Computed values

With HSE06+BSE, we obtain for chalcopyrite GaAlN₂ a refractive index at 589 nm with excitons of 2.250.
With PBEsol+SOC, we obtain for HfTiMoPt [#99] a density of states within about 0.2 eV of the Fermi level of 0.720 states/eV per atom.
Calculations on CoRhF₆ [#148] with PBEsol yield a lattice constant a of 4.963 Å, a lattice constant c of 13.43 Å, a density of 4.796 g/cm³ and a mean distance to the nearest neighbour of 1.938 Å.
Calculations on Ba4SbCl5 [Immm] (on the lattice of Ba4AsCl5) with r2SCAN yield a calculated smallest direct gap of 1.450 eV.
With HSE06, we obtain for CsScTe2 [P63/mmc] a calculated smallest direct gap of 2.236 eV.
With PBEsol, we obtain for BaSO4 [Cmcm] a mean electron effective mass of 0.50 m_e.
With r2SCAN, we obtain for Mg₆SiAl [#123] a volume of 19.9 Å³/atom.
In experiments on CuBS2 (I-42d), the optical gap is 3.61 eV (at an unstated temperature, by diffuse reflectance, on a powder). Calculations on CuBS2 [I-42d] (+2% biaxial strain in the (110) plane) with HSE03 yield a calculated smallest direct gap of 2.675 eV.
With PBEsol, we obtain for TiNiAl2 [P4/mmm] a resistivity from phonons at 300 K (in the basal plane) of 13.75 μΩ cm, a resistivity from phonons at 300 K (along c) of 15.08 μΩ cm, an electron-phonon coupling constant λ of 0.220 and an electrons' mean free path at 300 K of 9.953 nm.
With PBEsol, we obtain for TiHf₂Ga [#123] an elastic constant C33 of 179.7 GPa, an elastic constant C44 of 91.88 GPa, a Drude plasma energy (mean over directions) of 3.786 eV, a Drude plasma energy (in the basal plane) of 3.825 eV, a Drude plasma energy (along c) of 3.707 eV and a resistivity times mean free path, ρλ (mean over directions) of 12.73 10⁻¹⁶ Ω m².
With HISS, we obtain for Ta₄CN [#12] a volume of 13.4 Å³/atom.
With r2SCAN, we obtain for Cd3Se2Te [Pmm2] a calculated smallest direct gap of 0.848 eV.
Calculations on NaRuF₆ [#148] with BLYP yield a lowest optical phonon at the zone centre (negative if imaginary) of 98.06 cm⁻¹.
Calculations on BaMgTeSe [#6] with r2SCAN yield a formation energy of -1.59 eV/atom.
Calculations on TiNbCoAl₅ [#123] with r2SCAN+rVV10 yield a formation energy of -0.28 eV/atom.
With PBEsol, we obtain for Mn2CoGe [F-43m] (+0.75% uniaxial strain along [001]) (remark: doubtful) a density of states within about 0.2 eV of the Fermi level of 0.829 states/eV per atom, a mean Fermi velocity of 1.242 10⁵ m/s, a spin polarisation near the Fermi level of 97.27 %, a largest spin moment on one atom of 2.642 μB, an energy relative to the unstrained cell of 0.207 meV/atom and a uniaxial stress, positive in tension of 0.852 GPa.